Calculated properties

Formula	Space group	Theory	Calculated minimum direct energy gap [eV]	experiment
MgZnO2	No. 166	DFT (r2SCAN)	3.702	MgZnO2 (alloy, P63mc): band gap 4.5 eV (film)